Simulation summary

Q: What does rev-vdW-DF2 give for CaSn2ZnSe4 (#99) (at 4 GPa)?
A: The calculated band gap is 0.00 eV.

Q: What does B3LYP give for β-HGaO2 (Pmn21)?
A: The calculated band gap is 5.56 eV.
When HGaO2 (α, Pnma) is measured, the optical gap is 5.27 eV (direct allowed transition, sol-gel dip-coated film on quartz, UV-VIS absorption).

Task: estimate the PBE0@PBE result for ordered AgCl0.5Br0.5 (#166) (-1.5% biaxial strain in the (0001) plane).
Answer: calculated band gap 2.84 eV

Task: estimate the PBE result for CsCl-type YCu (at 3 GPa).
Answer: calculated band gap 0.00 eV
Experiment gives YCu (B2 (CsCl type), Pm-3m) at ambient pressure a band gap of 0 eV (a metal, no gap).

Task: estimate the r2SCAN result for ilmenite CdTiO3 (#148).
Answer: calculated band gap 3.53 eV
In experiments on CdTiO3 (R-3), the band gap is 3.98 eV (film, 125.07 nm, UV-Vis transmission).

Q: What does PBE give for cubic BaZrO3 (started as R3m)?
A: The calculated band gap is 3.17 eV.
In experiments on it, the band gap is 4.97 eV (powder, 295 K, diffuse reflectance).

Task: estimate the WC result for VSn2 (#180).
Answer: calculated band gap 0.00 eV

Q: What does HSE06@PBE give for a sheet of W2S3Se (+3% uniaxial strain along a shortest lattice vector, other dimensions held)?
A: The calculated band gap is 2.29 eV.

Task: estimate the HSE06@PBE result for InGaPAs (#6) (-3% biaxial strain in the (100) plane).
Answer: calculated band gap 1.07 eV

Q: What does r2SCAN give for HfNb3O8 (#21) (on the lattice of HfTi3O8)?
A: The calculated band gap is 0.00 eV.

Q: What does r2SCAN give for YSb (#225) (on the lattice of ScSb)?
A: The calculated band gap is 0.00 eV.

Q: What does GW (G0W0@PBE) give for BiAsSTe2 (#160) (on the lattice of BiSbSTe2)?
A: The calculated band gap is 0.26 eV.